First-principles data

Within HSE06@PBE, beta-cristobalite silica [I-42d] ((001) biaxial strain, ε = -3%) is found to have a computed energy gap of 7.9 eV. Measurements on unstrained SiO2 (phase not stated) find a band gap of 9.0 eV (300 K).
Within PET-MAD-S 1.6 (machine-learned potential), AgCuSi [P63/mmc] is found to have a volume per atom of 14 A^3/atom.
Within optB86b-vdW, rock-salt SrS [Fm-3m] is found to have a conduction-band effective mass of 0.41 m_e.
rock-salt strontium telluride (-1% strain applied along the [001] axis) was studied in PW91, where its E_strained − E_unstrained equals 0.959 meV atom⁻¹ and its σ_uniaxial (tensile > 0) equals -0.777 GPa.
perovskite potassium magnesium hydride was studied in PBE, where its hole effective mass mh* harmonically averaged over directions equals 0.697 m_e.
Sr3NBi [Pm-3m] was studied in HSE06@PBE, where its computed lowest direct bandgap equals 1.129 eV. In the lab, Sr3NBi (Pm-3m) shows a band gap of 0.89 eV (powder, diffuse reflectance).
3C-silicon carbide was studied in PBEsol on HSE06 bands with spin–orbit coupling, where its 300 K electron mobility averaged over x, y and z equals 2017 cm²/(V s), its electron mobility μn (avg. in strained plane, T = 300 K) equals 2017 cm²/(V s), its electron mobility perpendicular to the strained plane at room temperature equals 2017 cm²/(V s), its one-third of the trace of the hole mobility tensor at room temperature equals 168.6 cm²/(V s), its mean μp within the strained plane at room temperature equals 168.6 cm²/(V s) and its out-of-plane hole mobility at room temperature (normal to the strain plane) equals 168.6 cm²/(V s). As measured, it has an electron mobility of 1000 cm²/(V s) (3C, 300 K, Hall mobility) and a hole mobility of 50 cm²/(V s) (β (cubic)).
TiTaAl2 [P4/mmm] was studied in PBE, where its lowest zone-center optical phonon frequency (negative if imaginary) equals 128.3 1/cm.
TaSiC2 [P-4m2] was studied in r2SCAN, where its mean density of states in a window of roughly ±0.2 eV centred on EF equals 0.505 states/eV per atom, its mean magnitude of the group velocity on the Fermi surface equals 4.081 10⁵ m/s, its Drude plasma energy ħω_p averaged over directions equals 4.645 eV, its intraband plasma energy for polarisation parallel to the basal plane equals 5.030 eV, its unscreened plasma frequency along c equals 3.758 eV and its ⟨ρλ⟩ (orientational average) equals 10.82 10⁻¹⁶ Ω m².
NaBiSe2 [R-3m] was studied in vdW-DF-C09, where its conduction-band effective mass equals 0.17 m_e.
Within PET-OMAD-S (machine-learned potential), rutile iridium oxide is found to have a volume per atom of 11 A^3/atom. Experiment gives it a volume of 10.68 Å³/atom (diffraction).
Within PBEsol, TaV [Pm-3m] is found to have a bulk modulus B0 of 202 GPa.
Au (gold) was studied in vdW-DF2, where its mean density of states in a window of roughly ±0.2 eV centred on EF equals 0.299 states/eV per atom, its mean magnitude of the group velocity on the Fermi surface equals 13.47 10⁵ m/s, its Hill shear modulus equals 13.04 GPa, its VRH-averaged elastic modulus E equals 37.67 GPa, its elastic constant C11 equals 120.2 GPa and its elastic constant C12 equals 111.2 GPa. In experiments on it, the shear modulus is 29 GPa, the Young's modulus is 80 GPa (fcc, 293 K), the C11 is 189 GPa (fcc) and the C12 is 157 GPa (single crystal, 298 K, adiabatic).
Within PBEsol, CaGaSiH [P3m1] is found to have a volume per atom of 16 A^3/atom. In the lab, it shows a volume of 17.26 Å³/atom (diffraction).
HfBe7 [P-6m2] was studied in r2SCAN (remark: doubtful: it includes the strain energy of another functional's geometry), where its mixing enthalpy (reference states: Be and Hf, both in space group P63/mmc) equals 288.5 meV atom⁻¹.
Ge3Sn [P-4m2] was studied in PBEsol, where its bulk modulus B0 equals 59 GPa.
TiTaN2 [P-6m2] (at the lattice parameters of HfTaN2) was studied in r2SCAN, where its mean density of states in a window of roughly ±0.2 eV centred on EF equals 0.486 states/eV per atom, its mean magnitude of the group velocity on the Fermi surface equals 3.440 10⁵ m/s, its Drude plasma energy ħω_p averaged over directions equals 3.938 eV, its intraband plasma energy for polarisation parallel to the basal plane equals 3.166 eV, its unscreened plasma frequency along c equals 5.146 eV and its ⟨ρλ⟩ (orientational average) equals 12.62 10⁻¹⁶ Ω m².
cubic YSn3 was studied in r2SCAN, where its bulk modulus B0 equals 63 GPa.
HfMoN [P3m1] was studied in PET-OMat-S (machine-learned potential), where its bulk modulus B0 equals 217 GPa.
Within PBEsol, TaMoN2 [Pmm2] is found to have a volume per atom of 10 A^3/atom.
hexagonal diamond silicon [P63/mmc] ((10-10) biaxial strain, ε = -1.5%) was studied in GFN1-xTB (tight binding), where its volume per atom equals 22 A^3/atom. When unstrained Si (Fd-3m) is measured, the volume is 20.02 Å³/atom (diffraction).
Within WC, Cs4H3F [Pm-3m] (remark: doubtful: it includes the strain energy of another functional's geometry) is found to have an alloy formation enthalpy from the Fm-3m parent compounds CsF and CsH of 4.515 meV atom⁻¹.
ZnGeN2 (zinc germanium nitride) [R-3m] ((0001) biaxial strain, ε = -2.4%) was studied in PET-MAD-S 1.6+D3(BJ) (machine-learned potential), where its volume per atom equals 9 A^3/atom. Measurements on unstrained ZnGeN2 (Pna21) find a volume of 11.40 Å³/atom (diffraction).
Within PBE, B2 WMo is found to have a mean density of states in a window of roughly ±0.2 eV centred on EF of 0.524 states/eV per atom, a mean magnitude of the group velocity on the Fermi surface of 6.204 10⁵ m/s, a Hill shear modulus of 135.0 GPa, a VRH-averaged elastic modulus E of 349.2 GPa, an elastic constant C11 of 491.7 GPa and an elastic constant C12 of 177.9 GPa.
PbH2 [P42/mnm] was studied in PBE, where its mean density of states in a window of roughly ±0.2 eV centred on EF equals 0.139 states/eV per atom.
Within GFN1-xTB (tight binding), anatase (titanium dioxide) (under 3 GPa pressure) is found to have a volume per atom of 10 A^3/atom. Experiment gives TiO2 (I41/amd) at ambient pressure a volume of 12.01 Å³/atom (diffraction).
Within PBEsol, HfPdSi [F-43m] is found to have a cell parameter a of 5.999 Å, a crystallographic density Dx of 9.631 g/cm³ and an average nearest-neighbor distance of 2.598 Å.
Within r2SCAN, zircon lutetium orthovanadate is found to have a hole effective mass mh* harmonically averaged over directions of 6.862 m_e.
Hf2CN [P4/mmm] was studied in LDA (remark: doubtful: it includes the strain energy of another functional's geometry), where its alloy formation enthalpy from the Fm-3m parent compounds HfC and HfN equals -61.01 meV atom⁻¹.
Al (aluminum) was studied in PET-OMat-S (machine-learned potential), where its volume per atom equals 16 A^3/atom. Experiment gives it a volume of 16.41 Å³/atom (diffraction).
Within r2SCAN, cubic tantalum carbide is found to have a mean density of states in a window of roughly ±0.2 eV centred on EF of 0.304 states/eV per atom, a mean magnitude of the group velocity on the Fermi surface of 9.998 10⁵ m/s, a Drude plasma energy ħω_p averaged over directions of 8.443 eV and a ⟨ρλ⟩ (orientational average) of 7.000 10⁻¹⁶ Ω m². In the lab, it shows a plasma energy of 7.9 eV (fit to optical phase data).
Within PBEsol, GaB2N2P [I-4m2] (remark: without LO-TO splitting) is found to have a highest optical phonon frequency at Γ of 927 1/cm.